First-principles data

compound	symmetry	case	functional	V/N [Å3/atom]	measured
cubic dimagnesium silicide	-	ε_[110] = -0.75%, uniaxial	CHGNet 0.3.0 (machine-learned potential)	21	unstrained Mg2Si (Fm-3m): volume 21.34 Å³/atom (diffraction)
AlLiSi	P4/nmm	-	DFT-PBEsol	17	AlLiSi (F-43m): volume 17.38 Å³/atom (diffraction)
Cr3V	Fm-3m	-	DFT-PBEsol	11	-
Al5MoNbTi	P4/mmm	-	DFT-PBEsol	16	-
sphalerite zinc monoselenide	-	ε_[111] = +1%, uniaxial	Stillinger-Weber (force field)	23	unstrained ZnSe (F-43m): volume 22.55 Å³/atom (diffraction)
platinous sulfide	P4_2/mmc	ε_[001] = -0.75%, uniaxial	PET-OMat-S (machine-learned potential)	19	unstrained PtS (P42/mmc): volume 18.36 Å³/atom (diffraction)
matlockite-type BaFI	P4/nmm	-	PBE+D3(BJ)	29	volume 28.74 Å³/atom (diffraction)
zinc blende gallium monoarsenide	F-43m	-	DFT-PBEsol	23	volume 22.59 Å³/atom (diffraction)
C2VW	Pmm2	-	DFT-PBEsol	10	-
Ir2Sr	Fd-3m	-1.5% equibiaxial strain in (001)	DFT-PBEsol	18	-
AgNb3	Pm-3m	-	PET-OMat-S (machine-learned potential)	18	-
zinc silicon nitride	P3m1	-	DFT-PBEsol	10	-
B3 beryllium monosulfide	-	-	DFT-PBEsol	14	-
Bi2Ga2InP	I-4m2	-	DFT-PBEsol	29	-
w-BN	P63mc	-	r2SCAN+D3(BJ)	6	BN (F-43m): volume 5.91 Å³/atom (diffraction)
N4NbZr3	P-6m2	-	DFT-r2SCAN	12	-